Calculated properties

At the r2SCAN meta-GGA level, BBiO5Si (space group #144) shows a bulk modulus B of 136 GPa.

According to r2SCAN meta-GGA, HfO4Sr2 (space group #138) has a volume per atom of 15.2 Å^3/atom.

According to r2SCAN meta-GGA, Au2MgO4 (space group #15) has an enthalpy of formation of -0.97 eV/atom.

As measured, Al2O5Si (P-1) has a volume of 9.13 Å³/atom (diffraction). At the r2SCAN meta-GGA level, Al2O5Si (space group #155) shows a volume per atom of 10.3 Å^3/atom.

Experiment gives CMo (NaCl type, Fm-3m) a band gap of 0 eV (a metal, no gap). At the r²SCAN+rVV10 level, γ'-CMo shows a computed electronic band gap of 0.00 eV.

At the r2SCAN meta-GGA level, behierite (BO4Ta) (temperature: 300) shows a mean κ_lat at room temperature with no phonon–isotope scattering (r2SCAN phonon BTE) of 46.22 W/(m K), a 4-phonon to total scattering rate ratio for heat-carrying modes (phonon BTE, r2SCAN, 300 K) of 2.3 %, a Λ at κ_cum/κ_L = 0.5 (r2SCAN phonon BTE, 300 K) of 188.6 nm, a lattice thermal conductivity along the a axis at room temperature from the Boltzmann transport equation with r2SCAN of 43.12 W/(m K), a κ_lat,b (300 K, BTE, r2SCAN) of 43.12 W/(m K) and a κ_L,c(300 K) from DFT (r2SCAN) + phonon BTE of 51.94 W/(m K).

At the r2SCAN meta-GGA level, ReTa2W (space group #225) shows a magnetic moment per atom of 0.00 μB/atom.

At the HSE06 hybrid DFT level, LaLuSc2O6 (space group Pmc21) (temperature: 300) shows a HSE06 κ_ph(300 K) along the crystallographic c axis from the Peierls–Boltzmann equation of 2.05 W/(m K).

At the r2SCAN meta-GGA level, MgZn3 (space group #221) shows a r.m.s. velocity on the Fermi surface of 14.04 10⁵ m/s, a plasma frequency along the a axis of 9.84 eV, an ω_p (E ∥ b) of 9.84 eV and a c-axis plasma frequency of 9.84 eV.

According to r2SCAN meta-GGA, Nd4SbTe3 (space group #221) has a bandwidth of hyperbolic dispersion of 0.00 eV, a chroma of 11, a lightness L* of 53, a colour coordinate a* of -6, a color coordinate b* of -9 and a minimum ħω_p over polarizations of 4.85 eV.

According to DD-r²SCANH with spin-orbit coupling, Hf3O12Pb4Ti (space group #6) has a computed electronic band gap of 4.16 eV.

According to AMSET without the carriers' screening of phonons (r²SCAN's bands fitted to HSE06's, with spin-orbit coupling), Ba3MgS3Te2 (space group #189) (temperature: 600, bands: hse06, carriers: electrons, doping: 19) has a S (AMSET, n_e = 10¹⁹ cm⁻³, T = 600 K) of -430 uV/K, a (S²σ)_max (n-type, T = 600 K, AMSET) of 28.4 μW/(cm K²), a peak n-type thermoelectric power factor S²σ at 600 K along the most favorable axis, from AMSET of 85.4 μW/(cm K²), an AMSET peak σS² along the most favourable axis divided by σS² along the least favourable axis at equal n-type doping and 600 K of 1000 and a maximum figure of merit zT under electron doping at 600 K using an assumed lattice thermal conductivity of 1.07.

According to r2SCAN meta-GGA, Al3Pd4Zn(111) (space group #123) has an electron work function of 4.64 eV.

At the r2SCAN meta-GGA level, InIr2Sc (space group #225) shows an enthalpy of formation of -0.73 eV/atom.

According to r2SCAN meta-GGA, H4Mg4Pt3(112) (space group #139) has an electron work function of 4.17 eV.

According to a learned potential, on a structure that the potential relaxed and DFT didn't, F3K2Li (space group #71) has a V_MLIP (MLIP-relaxed geometry, not DFT-relaxed) of 15.35 Å^3/atom, a MLIP formation energy (MLIP-relaxed structure, no DFT relaxation) of -2.953 eV/atom and a ΔE_MLIP vs. competing phases (MLIP-relaxed, not DFT-relaxed) of 79 meV atom⁻¹.

According to r2SCAN meta-GGA, C54 Si2Ti (spin-orbit: if heavy) has an Allen–Dynes logarithmic average frequency of 30.9 meV and a λ⟨ω²⟩ (r2SCAN, with any SOC correction) of 348 meV².

At the phonons alone in r²SCAN, at 300 K level, Hf5N5O2 (space group #12) shows an electron mean free path λ at room temperature (r2SCAN) of 8.0 nm.

According to r2SCAN meta-GGA, Al2HgTe4 (space group #82) has an ε_∞ (r2SCAN) of 8.26.

At the perturbation theory (r²SCAN) level, TlAlO3 (space group P63/mmc) (temperature: 300, bands: hse06, carriers: electrons, doping: 19) shows a clamped-ion permittivity ε_∞ used for AMSET transport calculations of 4.6.

According to r²SCAN+U, Na2CuO2 (space group Immm) has a density of 3.62 g/cm^3 and a decomposition energy (negative if stable) of 16 meV atom⁻¹.

At the r²SCAN+U level, FeKO6Pt2 (space group #162) (temperature: 300) shows a r2SCAN+U BTE 4ph share of heat-carrying phonon scattering at room temperature of 18.5 % and a thermal-conductivity-weighted median phonon mean free path Λ_50 at room temperature (Boltzmann transport, r2SCAN with Hubbard U) of 15.8 nm.

According to HSE06 hybrid DFT, MgSiF6 (space group R-3) has a lattice thermal conductivity κ_a at room temperature (Boltzmann transport, HSE06 hybrid functional) of 4.53 W/(m K), a lattice contribution to the thermal conductivity along b at room temperature (Boltzmann transport, HSE06 hybrid functional) of 4.53 W/(m K), a HSE06 κ_ph(300 K) along the crystallographic c axis from the Peierls–Boltzmann equation of 5.26 W/(m K), a HSE06 BTE mean free path Λ_50 at 50% thermal conductivity accumulation at room temperature of 8.1 nm, a directionally averaged lattice thermal conductivity κ_L of the isotopically pure crystal at room temperature from the HSE06 phonon BTE of 4.81 W/(m K) and a Γ_4ph/Γ_total of heat-carrying modes (300 K, BTE, HSE06) of 40.6 %.

According to r2SCAN meta-GGA, orthorhombic SiSr2 has a modulus of rigidity of 19 GPa and a Young's modulus of 47 GPa.

According to r²SCAN, Reuss's bound at 300 K, EuFe4P12 (space group Im-3) has a bulk modulus in the Reuss approximation at room temperature from the r2SCAN meta-GGA of 150.2 GPa.

At the r2SCAN meta-GGA level, Be2CoSi3(101) (space group #108) (ISPIN = 1) shows an E_surf of 1.07 J/m².

According to r2SCAN meta-GGA, Sr8Zr3TiGe4O24 (space group Pm-3m) has a volume per atom of 12.2 Å^3/atom.

At the r²SCAN+rVV10 level, Be5F10P4 (space group #115) shows a magnetic moment per atom of 0.00 μB/atom.

At the HSE06 hybrid DFT level, Ag3Cu3N12Pa4Ta2 (space group #189) shows a computed smallest direct gap of 2.15 eV and a density of 8.95 g/cm^3.

According to r2SCAN meta-GGA, LuTa2N2 (space group R-3m) has a density of 14.35 g/cm^3, a decomposition energy (negative if stable) of 63 meV atom⁻¹, an E_coh of 7.35 eV/atom and a DOS(E_F) of 0.31 per eV per atom.

According to r2SCAN meta-GGA, MgO3Pt (space group #148) has a modulus of rigidity of 75 GPa and a Young's modulus of 198 GPa.

As measured, NNbO (P21/c) has a band gap of 2.1 eV (film). According to an optimally tuned hybrid with spin-orbit coupling, β-NNbO has a computed electronic band gap of 2.43 eV.